crystal  space group  lab value  theory  remark  calculated bandgap [eV]
pyrite-type zinc diselenide  -  -  HSE  -  1.66
orthorhombic HfTi3N4  Cmmm  -  r²SCAN  -  0.00
ZnAl2O4 spinel  Fd-3m  -  evGW0  -  7.59
trigonal HgGeTe  P3m1  -  r²SCAN+rVV10  -  0.00
orthorhombic Li5PS4Cl2  Amm2  -  r²SCAN+rVV10  -  3.08
orthorhombic BaBr2  Pnma  -  HSE  -  5.34
cubic YInO3 (yttrium indium oxide)  Pm-3m  YInO3 (P63cm): band gap 3.8 eV (powder, diffuse reflectance edge)  evGW0  -  3.52
α-BaHf(PO4)2  -  -  HSE  -  6.91
monoclinic K2GeOS2  P2_1/c  -  r²SCAN  -  3.19
orthorhombic V13Rh3  Amm2  -  r²SCAN  -  0.00
wolframite-type NiMoO4  P2/c  band gap 1.7 eV (polycrystal, 295 K, optical reflectance edge)  HSE  -  3.46
cubic CaYRuH6  F-43m  -  r²SCAN  -  0.00
monoclinic KPrSiS4  P2_1  -  GW (G0W0@HSE06)  4f levels left out  4.78
orthorhombic SrH2Cl4  Fdd2  -  r²SCAN+rVV10  -  6.19
CaSnSe2  R-3m  -  HSE  -  1.44
monoclinic GeAsSe  C2/m  -  HSE  -  1.07
rhombohedral Ba7Hf(BO3)6  R-3  -  r²SCAN  -  4.90
Mg2TeO5  Cmcm  -  DD-RSH-CAM with spin-orbit coupling  -  6.39
cubic MnCo7  Fm-3m  -  r²SCAN  -  0.00
half-Heusler LiGaSi  -  -  HSE  -  0.55
monoclinic C2H6S2  P2_1/c  -  evGW0  -  6.65
monoclinic In3AsTe3  Cm  -  HSE  -  0.45
orthorhombic In5P3S3  Pmm2  -  GW (G0W0@HSE06)  -  2.04
Ag2NiF4  Pbam  -  r²SCAN  -  1.14
monoclinic Y2O2(O2)  C2/m  -  an optimally tuned hybrid with spin-orbit coupling  -  7.03
pyrostilpnite (silver thioantimonite)  -  Ag3SbS3 (pyrargyrite, R3c): optical gap 1.93 eV (single crystal, 300 K, synthetic crystal, absorption edge)  HSE  -  2.53
defect chalcopyrite cadmium thiogallate  -  band gap 3.44 eV (298 K, direct; nature of gap disputed, absorption)  G0W0 with spin-orbit coupling  -  3.69
orthorhombic Nb4V2Si5  Ibam  -  r²SCAN  -  0.00
chalcopyrite MgSnAs2  I-42d  -  HSE  -  1.30
tetragonal Ra2HCl2F  P4/nmm  -  HSE  -  4.97
dimer-phase cesium antimony iodide  -  Cs3Sb2I9 (2D layered, P-3m1): band gap 2.04 eV (approximate)  HSE  -  2.29
monoclinic Sr2Ge2Se5  P2_1/c  -  GW (G0W0@HSE06)  -  2.69